Computed values

With sX-LDA, we obtain for La2AsTe in P4/mmm a computed band gap of 0.00 eV.
Measurements on unstrained MoRh (phase not stated) find a band gap of 0 eV (a metal, no gap). Calculations on MoRh in P-6m2 (cell parameters taken from RuRh) with WC yield a computed band gap of 0.00 eV.
With vdW-DF2, we obtain for Hf4ZrTiN4 in P2/m a computed band gap of 0.00 eV.
Calculations on BrF5 in Cmc2_1 with QSGW yield a computed band gap of 8.64 eV.
As measured, Hf2SSe3 (alloy, P-3m1) has a band gap of 1.35 eV (300 K, optical absorption edge). With TM, we obtain for Hf2SSe3 in P-1 a computed band gap of 0.61 eV.
Calculations on Mg2Sc2Cu in I4/mmm (ε_[100] = -1%, uniaxial) with r2SCAN yield a computed band gap of 0.00 eV.
With r2SCAN, we obtain for FrCs5H2F4 in C2/m a computed band gap of 3.53 eV.
With HSE06, we obtain for InAl3P2Sb2 in Cm (-1% biaxial strain in the (001) plane) a computed band gap of 1.48 eV.